Calculated properties

When Y3HgSe2 (space group P-3m1, trigonal) is calculated with r²SCAN+rVV10, the mean surface energy of the equilibrium morphology is 0.94 J m⁻², the flatness of the equilibrium crystal habit is 1, the elongation of the equilibrium crystal shape is 1.06 and the 5 nm particle formation energy is -1.366 eV/atom. When Hf4N (space group Pmna, orthorhombic) is calculated with DFT-r2SCAN, the E_f is -0.84 eV/atom. Measurements on Mn(IO3)2 (P21) find an ordered moment of 4.47 μB (for Mn, 1.6 K, neutron powder diffraction). When manganese(II) iodate (space group P21, monoclinic) is calculated with DFT-HSE06, the highest magnetic moment on any atom is 4.25 μB, the saturation magnetization is 0.00 T and the min(E_non-FM) − E_FM is -3 meV per magnetic atom. When Y3ScO6 (space group Ia-3) is calculated with the study of doping limits (r²SCAN, against HSE06's band edges), the p-type pinning energy relative to the VBM is 0.70 eV and the n-type doping limit below the conduction band minimum is -0.10 eV. We ran DFT-r2SCAN on an interstitial oxygen atom (O_i) in FeAl6 (space group Cmcm, orthorhombic) (remark: with a doubt in its output) and found that its binding energy for single-O insertion is 4.18 eV. We ran the study of adsorption in HSE06 (starting from r²SCAN's structures) on the Sc2TiO5(110) surface (space group Cmc21, orthorhombic) and found that its adsorption energy E_ads of CO calculated with the HSE06 hybrid functional is -0.33 eV. We ran r²SCAN+rVV10 on the (001) surface of CaBi2O4 (space group C2/m) and found that its valence band maximum below the vacuum level is 5.83 eV. When LiCuP (space group C2/m) is calculated with DFT-r2SCAN, the bulk modulus is 68 GPa. We ran DFT-r2SCAN on the SrTi2O5(100) surface (space group Pnma, orthorhombic) and found that its E_surf is 0.78 J m⁻². When Sr23Ca8InO32 (space group P4/mmm, tetragonal) is calculated with r²SCAN0, the E_f is -2.91 eV/atom. When CaMgS2 (space group P3m1, trigonal) is calculated with an estimate of Ce³⁺'s light (r²SCAN+U ΔSCF and a learned potential's force constants, scaled to measurement), the predicted energy of the 5d–4f luminescence of Ce³⁺ is 2.62 eV. We ran DFT-HSE06 on potassium chromate(VI) (space group Pnma, orthorhombic) and found that its calculated direct gap E_g^dir is 4.50 eV. When the (100) surface of Zn3N2 (space group Ia-3) is calculated with DFT-r2SCAN, the E_surf is 1.19 J m⁻². We ran G₀W₀@r²SCAN on Rb2PbO2 (space group P-1, triclinic) and found that its calculated G₀W₀ gap is 3.49 eV. When Rb7Na4SrCe4F24 (space group Cmm2, orthorhombic) is calculated with r²SCAN+U (remark: the magnetic order is undecided), the net magnetization is 0.12 μB/atom. When CaPtIn2 (space group Cmcm) is calculated with DFT-r2SCAN, the V/N is 22.7 Å³/atom. We ran DFT-r2SCAN on Pb7Bi4Se13 (space group C2/m, monoclinic) and found that its E_f is -0.57 eV/atom. We ran DFT-r2SCAN on the HfNiSi(112) surface (space group Pnma, orthorhombic) (no spin) and found that its E_surf is 2.31 J m⁻². We ran DFT-r2SCAN on the Sr2CaP2(111) surface (space group Cmc21, orthorhombic) and found that its E_surf is 0.73 J m⁻². Experiment gives Zn3V2O8 (Cmce) a density of 5000 kg/m³, or 5 g/cm³. When α-zinc orthovanadate is calculated with DFT-r2SCAN, the mass density is 4.91 g cm⁻³, the E_compound − E_competing phases is -1 meV atom⁻¹ and the atomisation energy per atom is 4.93 eV/atom. When Ag3PSe4 (space group Pmn21) is calculated with r²SCANh, the E_f is -0.20 eV/atom. When In31SnN32 (space group Pm-3m, cubic) is calculated with DFT-r2SCAN, the E_f is 0.08 eV/atom. We ran r²SCAN+rVV10, against HSE06's band edges on arsenic-site indium (InAs) in α-arsenic(II) sulfide and found that its acceptor charge transition level referenced to the VBM is 1.67 eV, its depth of the deepest CTL from the closest band edge is 0.59 eV, its peak emission energy E_em of the defect is 1.35 eV and its classical capture barrier height in the configuration coordinate diagram is 1.42 eV. When the L12 Pd3Sn(221) surface (space group Pm-3m, cubic) is calculated with r²SCAN+rVV10, the work function φ is 4.60 eV. We ran HSEsol on Ti3GeO8 (space group Immm, orthorhombic) and found that its E_f is -2.89 eV/atom. We ran DFT-r2SCAN on Ag2GaTe3 (space group Cc, monoclinic) and found that its surface energy for the energetically favored orientation and termination is 0.20 J m⁻² and its WF of the most easily formed facet in its most stable termination is 5.13 eV. When LaPdIn2 (space group Cmcm) is calculated with DFT (LDA), the E_f is -0.72 eV/atom. When SrGaGe2 (space group P-3m1, trigonal) is calculated with r²SCAN+rVV10, the mass density is 5.31 g cm⁻³, the E_compound − E_competing phases is 34 meV atom⁻¹, the atomisation energy per atom is 3.75 eV/atom and the density of states at the Fermi level is 0.13 per eV per atom. We ran the study of doping limits (r²SCAN+rVV10, against HSE06's band edges) on AgCuInGaTe4 (space group I-4, tetragonal) and found that its n-type doping limit below the conduction band minimum is 0.524 eV and its p-type pinning energy relative to the VBM is -0.24 eV. Experimentally, InP (F-43m) has a Young's modulus of 89 GPa. Experimentally, InP (zincblende, F-43m) has a shear modulus of 36.5 GPa (isotropic polycrystal average). We ran r²SCAN+rVV10 on wurtzite indium(III) phosphide (space group P63mc, hexagonal) and found that its modulus of elasticity in shear is 33 GPa and its E is 86 GPa. We ran DFT-r2SCAN on monoclinic Bi2Te2O5(TeO3)2 and found that its clamped-ion dielectric permittivity ε(∞) is 5.01, its lowest optical phonon frequency at Γ is 21 cm-1 and its top of the phonon spectrum at Γ with the LO–TO correction applied is 771 cm-1. When LaAg2Bi2 (space group Cmcm, orthorhombic) (compare: mixture) is calculated with PBEsol against the same mixture relaxed again, the formation energy with respect to competing phases (PBEsol) is 24 meV atom⁻¹.